Computed values

At the GFN1-xTB (tight binding) level, 3R-molybdenum(IV) selenide (R3m) (+1% uniaxial deformation along [0001]) (remark: doubtful: it relaxed to a cell whose proportions differ from the given one's by over 8%) shows a mean electron effective mass of 0.94 m_e. Experimentally, MoSe2 (1H monolayer, P63/mmc) has an electron mass of 0.8 m_e (monolayer, temperature dependence of Shubnikov-de Haas oscillation amplitude).